{"formula": "C1 N1 V1 Zr1", "sg": "No. 166", "case": "fixed VTiCN cell", "xc": "HSE06 hybrid DFT", "average DOS within approximately ±0.2 eV of the Fermi level [states/eV per atom]": 0.267}
{"formula": "Be5 Hf1", "sg": "No. 191", "xc": "DFT (PBEsol)", "ρ0λ along c [10⁻¹⁶ Ω m²]": 20.06}
{"formula": "Al1 Ge2 O6 Ta1", "sg": "No. 25", "xc": "SevenNet-0 (machine-learned potential)", "ΔHf [eV per atom]": -2.10}
{"formula": "ordered W0.375Mo0.625", "sg": "No. 115", "case": "fixed Ta3Mo5 cell", "xc": "r2SCAN meta-GGA", "remark": "doubtful: the average over energy may be far from the value at the Fermi level itself, and can even change the other way", "average DOS within approximately ±0.2 eV of the Fermi level [states/eV per atom]": 0.515}
{"formula": "aluminum antimonate", "sg": "No. 4", "xc": "HSE06 hybrid DFT", "theoretical lowest direct bandgap [eV]": 4.974}
{"formula": "Ni6 W1 Zn1", "sg": "No. 123", "case": "biaxially strained by -1% in the (001) plane", "xc": "r2SCAN meta-GGA", "lattice parameter along the a axis [Å]": 3.539, "lattice parameter c [Å]": 7.135, "theoretical density [g/cm^3]": 11.18, "⟨dNN⟩ [Å]": 2.502, "shortest Ni–X distance (X in the first shell) [Å]": 2.502, "longest Ni–neighbour distance in the first coordination sphere [Å]": 2.522}
{"formula": "OsHBr6", "sg": "C2/m", "case": "at 4 GPa", "xc": "mBEEF", "theoretical electronic band gap [eV]": 0.34}
{"formula": "Ca2RuNi2", "sg": "Immm", "xc": "DFT (PBEsol)", "K0 [GPa]": 85}
{"formula": "Bi1 Ir2 Sb1 Ti2", "sg": "No. 115", "xc": "DFT (PBEsol)", "reciprocal of the direction-averaged inverse hole effective mass [m0]": 0.498, "Voigt–Reuss–Hill shear modulus [GPa]": 57.96, "E_Hill [GPa]": 155.4, "elastic stiffness constant C11 [GPa]": 241.5, "elastic stiffness constant C12 [GPa]": 119.7}
{"formula": "sodium sulphide", "sg": "No. 136", "xc": "r2SCAN+rVV10", "remark": "doubtful: it includes the strain energy of another functional's geometry", "ΔHf [eV per atom]": -1.19, "measured": "Na2S (Fm-3m): formation enthalpy -365 kJ/mol (298 K, thermochemical tables)"}
{"formula": "KSnP", "sg": "R3m", "xc": "HSE06 hybrid DFT", "remark": "doubtful", "me* [m0]": 0.32}
{"formula": "Au3 K1 Na2 Sb2", "sg": "No. 166", "xc": "N12-SX", "remark": "doubtful: the gap is so narrow that the bands may be inverted", "reciprocal of the direction-averaged inverse hole effective mass [m0]": 0.141}